1. Zr₂InC MAX phase: LAK energy of formation -0.8 eV per atom
2. Ta₂AlC MAX phase (P6₃/mmc, No. 194): r²SCAN+D3 energy of formation -0.6 eV per atom
3. tetragonal Heusler Rh₂FeSn: HSE06, corrected for spin-orbit coupling energy of formation -0.6 eV per atom
4. YPtSb (F-43m, No. 216): HSEsol energy of formation -1.4 eV per atom
5. pyrite-type MnTe₂: revPBE+D3 (remark: D3 may have made this false) energy of formation -0.4 eV per atom [measured: formation enthalpy -30 kcal/mol (298 K)]
6. clathrate-I Ba₄Au₃Ge₂₀: r²SCAN+D4 energy of formation -0.4 eV per atom
7. gamma-Ge₃N₄ (Fd-3m, No. 227): vdW-DF3-opt2 energy of formation -0.1 eV per atom [measured: Ge3N4 (phase not stated): formation enthalpy -61.9 kJ/mol (298 K)]
8. CsCl-type HfRh: BEEF-vdW, with its ensemble's spread energy of formation -0.8 eV per atom [measured: formation enthalpy -192 kJ/mol, or -0.996 eV per atom (give or take 0.023)]
9. GdCd₄O(BO₃)₃ (Cm, No. 8): RPBE energy of formation -1.9 eV per atom
10. Cr₂₃C₆ (Fm-3m, No. 225): SCAN energy of formation 0.1 eV per atom [measured: formation enthalpy -87.2 kcal/mol (298 K)]
11. Heusler Ni2MnSn (Fm-3m): optB86b-vdW energy of formation -0.2 eV per atom [measured: formation enthalpy -119 kJ/mol (give or take 0.03, by high-temperature direct reaction calorimetry)]
12. SiI4 (Pa-3): SCAN energy of formation -0.4 eV per atom [measured: formation enthalpy -189.5 kJ/mol, or -0.3928 eV/atom (298 K)]